Crystal	Symmetry	Theory	Computed band gap [eV]	observed
CuRhO2	P63/mmc	DFT (PBEsol)	0.67	CuRhO2 (R-3m): optical gap 1.9 eV (roughly, at an unstated temperature, by diffuse reflectance, on a powder)